Formula, Space group, System, experiment, Theory, Remark, Result
CoIrW₆, Pm3̄, -, -, r²SCAN, -, lattice constant a 4.950 Å
Co₈V₅, R3̄m, -, -, PBEsol, -, lattice constant a 4.585 Å; c-axis length 24.00 Å; density 8.281 g/cm3; average nearest-neighbour interatomic distance 2.340 Å; minimum distance between any two atoms 2.234 Å
copper germanium telluride, Imm2, -, "a = 4.212 Å (X-ray powder diffraction, on the paper's own axes); Cu2GeTe3 (phase not stated): density = 5.95 g/cm³ (300 K)", r²SCAN, -, lattice constant a 4.289 Å; cell length b 12.65 Å; c-axis length 5.931 Å; density 6.013 g/cm3; average nearest-neighbour interatomic distance 2.566 Å; minimum distance between any two atoms 2.554 Å
BiIrY, P31m, -, -, r²SCAN, -, lattice constant a 7.610 Å; c-axis length 4.018 Å
Ag3Al5, Cm, -, -, r²SCAN, -, "lattice constant a 17.91 Å; cell length b 2.923 Å; c-axis length 5.017 Å; density 5.826 g/cm3; average nearest-neighbour interatomic distance 2.743 Å; ∠(a, c) of the conventional cell 95.38 degrees"
Al₂GaIn₃Sb₆, Pmm2, "P(Sb) (site 3 of 4), on 1 of 24 sublattice sites", -, r²SCAN, -, lattice constant a 4.469 Å; cell length b 13.41 Å; c-axis length 6.333 Å; mean distance between the dopant and its 4 nearest neighbours 2.527 Å; change in average atomic volume -1.394 %
orthorhombic CuGeO3, Pmma, "Bi substituting for Ge, 25% Bi", -, r²SCAN+D3(BJ), not the ground state, lattice constant a 8.184 Å; cell length b 3.026 Å; c-axis length 4.905 Å; mean distance between the dopant and its 4 nearest neighbours 2.073 Å; change in average atomic volume 3.480 %
GaSiTi₆, P6̄m2, -, -, r²SCAN, -, lattice constant a 5.655 Å; c-axis length 4.563 Å
Ta4Pt5Zn, P4/mmm, "Pd substituting for Pt (site 1 of 3), 20% Pd", -, r²SCAN, -, lattice constant a 2.821 Å; c-axis length 19.79 Å; mean distance between the dopant and its 12 nearest neighbours 2.841 Å; change in average atomic volume -0.059 %
AgPd₂Te₄, Fd3̄m, "Bi(Ag), on 1 of 8 sublattice sites", -, r²SCAN, -, lattice constant a 11.53 Å; mean distance between the dopant and its 4 nearest neighbours 2.957 Å; change in average atomic volume 1.635 %
Si₅Sn₂, P1, "B(Si) (site 10 of 10), on 1 of 20 sublattice sites", -, r²SCAN, -, lattice constant a 3.950 Å; cell length b 9.084 Å; c-axis length 9.951 Å; mean distance between the dopant and its 4 nearest neighbours 2.104 Å; change in average atomic volume -3.323 %
wolframite-type gallium orthotantalate, P2/c, "Zr(Ga), on 1 of 4 sublattice sites", -, r²SCAN, -, lattice constant a 4.658 Å; cell length b 5.626 Å; c-axis length 5.049 Å; mean distance between the dopant and its 6 nearest neighbours 2.090 Å; change in average atomic volume 4.031 %